DFT results

1. Ba2MoCrO6 in Fm-3m, cubic: DFT-PBEsol density of states N(E) averaged over approximately E_F ± 0.4 eV 0.243 states/eV per atom, spin polarization P close to the Fermi level -75.00 %, largest local magnetic moment (spin contribution) 2.076 Bohr magnetons
2. Ba2InGa3Ge4 in P-4m2, tetragonal, neutral Ga vacancy (V_{Ga}) (5-fold site), 30-atom supercell: DFT-r2SCAN density of states N(E) averaged over approximately E_F ± 0.4 eV 0.294 states/eV per atom
3. Rb2PdN2O4Cl2(100) slab in Cmce, orthorhombic, t_film = 7.6 Å: DFT-HSE06 theoretical energy band gap 3.6 eV
4. Ca2Pd2Ag in C2/m: DFT-r2SCAN density of states N(E) averaged over approximately E_F ± 0.4 eV 0.327 states/eV per atom
5. Mg3AuAg2 in P4/mmm, (101) surface, 9.3 Å film: r2SCAN+rVV10 (remark: doubtful: it includes the strain energy of another functional's geometry) E_surf 1.3 J m⁻²
6. Zr5C3Sn2 in P-1: DFT-PBEsol density of states N(E) averaged over approximately E_F ± 0.4 eV 0.297 states/eV per atom
7. IrRh2Co4 in Imm2, orthorhombic: DFT-r2SCAN (remark: doubtful) cell volume per atom 12 A^3/atom
8. In3Al4P6As in Cm, monoclinic: DFT-HSE06 theoretical width of the largest electronic gap close to E_F 2.160 eV, theoretical E_LUMO − E_HOMO 2.160 eV
9. Pt2Al3 in P-3m1, trigonal, Pb atom occupying a Pt lattice site (Pb_{Pt}), 1/18 substitution: r2SCAN+SOC density of states N(E) averaged over approximately E_F ± 0.4 eV 0.161 states/eV per atom
10. SrCu2B2O6 in I4/mcm, tetragonal: DFT-HSE06 (remark: not the ground state) theoretical width of the largest electronic gap close to E_F 3.341 eV, theoretical E_LUMO − E_HOMO 3.341 eV, largest local magnetic moment (spin contribution) 0.734 Bohr magnetons
11. LaScPd2 in P4/mmm, tetragonal, neutral antisite Pd on the Sc sublattice (Pd_{Sc}), 32-atom cell, chemical potentials of the pure elements: DFT-HSE06 (remark: doubtful: it includes the strain energy of another functional's geometry) formation energy 0.7 eV
12. Ti2Ag in I4/mmm, Pb substituting for Ag, 1 in 9: DFT-r2SCAN unit cell dimension a 2.921 Å, lattice parameter c 12.20 Å, mean dopant–neighbour distance over the 12 closest atoms 2.971 Å, relative variation of the volume per atom 1.620 %
13. SrIrPdGa2(100) slab in P4/nmm, tetragonal, t_film = 8.7 Å: DFT (LDA) (remark: doubtful: it includes the strain energy of another functional's geometry) E_surf 1.3 J m⁻²
14. Ta2Si in Pnma, orthorhombic: DFT-HSE06 (remark: doubtful: it includes the strain energy of another functional's geometry) E_f -0.7 eV atom⁻¹ [experimental value: Ta2Si (I4/mcm): formation enthalpy = -125.5 kJ/mol (298 K)]
15. Zr2TiO6(100) slab in P4_2/mnm, tetragonal, t_film = 9.5 Å: DFT-PBEsol E_surf 1.0 J m⁻²
16. Sn6Te4S5 in P1: r2SCAN+rVV10 E_f -0.4 eV atom⁻¹
17. Sc4CS3 in I4/mmm, (100) surface, 12.6 Å film: DFT-r2SCAN WF 2.8 eV
18. rock-salt AgCl, Pt atom occupying an Ag lattice site (Pt_{Ag}), 1/16 substitution: DFT-HSE06 theoretical E_LUMO − E_HOMO 0.931 eV, total magnetic moment per cell 0.999 Bohr magnetons, largest local magnetic moment (spin contribution) 0.713 Bohr magnetons
19. Bi2Se2Te in Immm: DFT-HSE06 theoretical min. direct gap 0.928 eV [experimental value: Bi2Se2Te (alloy, R-3m): band gap = 0.25 eV (ARPES at 10-80 K)]
20. BaLaTi2O6 in P4/mmm, tetragonal, Sr atom occupying a Ba lattice site (Sr_{Ba}), 1/4 substitution: DFT-PBEsol density of states N(E) averaged over approximately E_F ± 0.4 eV 0.263 states/eV per atom
21. Al3Ga3S6Te2Se in Cm, monoclinic: optB86b-vdW (remark: doubtful: it includes the strain energy of another functional's geometry) E_mix (ref. AlGaS2Se and AlGaS2Te, both Cm) 1.361 meV per atom
22. BaSrIn4O8 in Pm: SevenNet-0 (machine-learned potential) Hill shear modulus 36.62 GPa, Hill-averaged Young's modulus 97.88 GPa, frequency of the highest optical mode at Γ in the computed cell 500.6 1/cm, E_mix (ref. BaIn2O4 and SrIn2O4, both P21/m) 6.907 meV per atom, ν_VRH 0.336, longitudinal wave velocity of the polycrystalline aggregate 4.946 km s⁻¹
23. LiO3(010) slab in Imm2, orthorhombic, t_film = 7.5 Å: DFT-r2SCAN E_surf 0.6 J m⁻²
24. CoPt5Ni4 in P4/mmm, tetragonal: DFT-HSE06 density of states N(E) averaged over approximately E_F ± 0.2 eV 0.382 states/eV per atom, spin polarization P close to the Fermi level -44.06 %, largest local magnetic moment (spin contribution) 2.364 Bohr magnetons